Simulation summary

- FeLaSi (P4/nmm, #129): GGA-PBE volume 20.1 Å³ per atom
- Co₂CaO₄ (Cmcm, #63), -0.75% biaxial strain in the (001) plane: MACE-MPA-0 (machine-learned potential) volume 10.5 Å³ per atom
- TiZrBa₂O₆ (Fm3̄m, #225), -1.2% uniaxial strain along [001]: rigid-ion Morse (force field) volume 13.7 Å³ per atom
- Cd₂SrSb₂ (P3̄m1, #164), +2.25% biaxial strain in the (10-10) plane: GGA-PBE volume 32.4 Å³ per atom [experiment: unstrained Cd2SrSb2 (P-3m1): volume 30.04 Å³/atom (diffraction)]
- RuO₄ (C2/c, #15), at 2 GPa: rev-vdW-DF2 volume 13.7 Å³ per atom
- TiSiO₄ (Cmmm, #65), -1.5% uniaxial strain along [100]: RPBE volume 9.5 Å³ per atom
- Fe₂ScLuO₆ (P1, #1): PBE+U volume 11.8 Å³ per atom
- AlInPAs (R3m, #160): GFN1-xTB (tight binding) volume 23.6 Å³ per atom
- TaLuO₄ (P4̄m2, #115): GGA-PBEsol volume 11.0 Å³ per atom [experiment: TaLuO4 (P2/c): volume 11.92 Å³/atom (diffraction)]
- ReMo₃S₈ (Imm2, #44), -1.5% biaxial strain in the (010) plane: GFN1-xTB (tight binding) (remark: doubtful: it relaxed to a cell whose proportions differ from the given one's by over 8%) volume 17.3 Å³ per atom
- AlScO₃ (I4/mcm, #140): SevenNet-l3i5 (machine-learned potential) volume 9.6 Å³ per atom [experiment: AlScO3 (Pnma): volume 9.30 Å³/atom (diffraction)]
- Zn2SSe (P3m1), at 1 GPa: r2SCAN+D3(BJ) volume 20.5 Å³ per atom
- Cr₂NiSe₄ (Fd3̄m, #227), -0.75% uniaxial strain along [001]: GGA-PBE (remark: doubtful) volume 19.5 Å³ per atom
- RuIrO4 (Cmmm), -0.75% biaxial strain in the (100) plane: MACE-MPA-0 (machine-learned potential) volume 10.9 Å³ per atom
- hexagonal InNi₂ (P6₃/mmc, #194): GGA-PBE volume 14.2 Å³ per atom [experiment: volume 12.97 Å³/atom (diffraction)]
- Hf4CN3 (I4/mmm), at 12 GPa: r²SCAN volume 11.3 Å³ per atom
- ZnRbCO₃F (P6̄m2, #187): SevenNet-l3i5 (machine-learned potential) volume 14.0 Å³ per atom
- ferroelectric TaLiO₃ (R3c, #161): GGA-PBEsol volume 10.5 Å³ per atom [experiment: volume 10.57 Å³/atom (293 K, diffraction)]
- TaLaMg₂O₆ (P4/mmm, #123): GGA-PBEsol volume 15.2 Å³ per atom
- Si₂Sb₂O (I4/mmm, #139): MACE-MPA-0 (machine-learned potential) volume 27.3 Å³ per atom
- cassiterite (SnO₂): SCAN volume 12.0 Å³ per atom [experiment: volume 11.91 Å³/atom (diffraction)]
- rhombohedral GeSe (R3m, #160): GGA-PBEsol volume 21.8 Å³ per atom [experiment: GeSe (Pnma): volume 22.91 Å³/atom (diffraction)]
- chalcopyrite InCuSe₂ (I4̄2d, #122), -2% uniaxial strain along [001]: GGA-PBE volume 25.3 Å³ per atom [experiment: unstrained InCuSe2 (I-42d): volume 24.26 Å³/atom (diffraction)]
- Ta₄CN (P312, #149), -0.8% biaxial strain in the (11-20) plane: PET-MAD-S 1.6 (machine-learned potential) volume 13.4 Å³ per atom
- simple cubic As: MACE-MPA-0 (machine-learned potential) volume 20.2 Å³ per atom [experiment: As (R-3m): volume 21.30 Å³/atom (4 K, diffraction)]
- In₅As₄Sb (I4̄m2, #119): PBE+D4 volume 30.0 Å³ per atom
- NiPt₅Mn₆ (Pmmm, #47): GGA-PBE volume 14.7 Å³ per atom
- WMoN2 (P-3m1), -1% biaxial strain in the (10-10) plane: GGA-PBEsol volume 9.8 Å³ per atom
- Al₆S₇ (P2₁/m, #11): MACE-MPA-0 (machine-learned potential) volume 18.6 Å³ per atom
- SnZnSeTe (P6̄m2, #187): rev-vdW-DF2 volume 34.9 Å³ per atom
- HgZnSe2 (P3m1): GGA-PBE volume 27.6 Å³ per atom
- V₃Al₃As₈ (R3, #146): GGA-PBEsol volume 24.3 Å³ per atom